Computed values

CI2Se4 (Pna21, #33), at 2 GPa / HISS / electron effective mass: 0.39 m_0
C13H9BrN2O2Te (P21/c) / HSE06+D3 / electron effective mass: 4.22 m_0
BaSrSTe (R3m, #160) / WC / electron effective mass: 0.38 m_0
Pb3Nb2O8 (R-3m, #166) / DFT (r2SCAN) / electron effective mass: 1.65 m_0
α-Al4SiC4, -3% biaxial strain in the (0001) plane / DFT (r2SCAN) / electron effective mass: 0.34 m_0
Cs2GeI4 (I4/mmm, #139) / DFT (r2SCAN) / electron effective mass: 0.16 m_0
Ga3Al2P4As (R3m, #160) / AM05 / electron effective mass: 0.36 m_0
Cd4GeSiO8 (P2/m) / mBJ / electron effective mass: 0.29 m_0
B5P2AsSb2 (P1, #1), P1 order with 56% unlike pairs / LAK / electron effective mass: 0.30 m_0
CuInSi2O6 (R3, #146) / DFT (r2SCAN) / electron effective mass: 0.37 m_0
SnF4 (C2/c, #15), at 4 GPa / HISS / electron effective mass: 0.53 m_0
MgZn2HgS4 (I-4, #82) / DFT (r2SCAN) / electron effective mass: 0.20 m_0
CH2ClI (Pna21, #33) / r2SCAN+D4 / electron effective mass: 1.37 m_0
AuGaS2 (I-42d, #122), on the lattice of AgGaS2 / hybrid DFT (HSE06) / electron effective mass: 0.12 m_0
BeHgGe2P4 (I-4, #82) / GLLB-SC (remark: doubtful) / electron effective mass: 0.29 m_0
PbCd2SeTe2 (P3m1, #156) / SCAN+rVV10 (remark: doubtful) / electron effective mass: 0.20 m_0
CsAuSe2 (P4/mbm, #127) / DFT (PBEsol) / electron effective mass: 0.52 m_0
zinc-blende CdSe (F-43m, #216), +0.8% biaxial strain in the (110) plane / DFT (r2SCAN) / electron effective mass: 0.09 m_0 [measured: CdSe (F-43m): electron mass 0.119 m_e (film, doped, 10.5 nm, 4.2 K, cyclotron resonance)]
NaLiBeGeSe4 (I-4, #82), -0.5% uniaxial strain along [001] / revTPSS / electron effective mass: 0.68 m_0
TlAlPAs (Cm) / DFT (PBEsol) (remark: doubtful: the gap is so narrow that the bands may be inverted) / electron effective mass: 0.04 m_0
C4H8N10O8 (P-1, #2) / rev-vdW-DF2 (remark: doubtful) / electron effective mass: 4.63 m_0
GaB4As3PSb (P1) / DFT (r2SCAN) (remark: doubtful) / electron effective mass: 0.30 m_0
Al5GaN5As (P1, #1), +1.2% biaxial strain in the (001) plane / DFT (r2SCAN) / electron effective mass: 0.26 m_0
NiCdF6 (R-3), -1% uniaxial strain along [0001] / hybrid DFT (HSE06) / electron effective mass: 2.91 m_0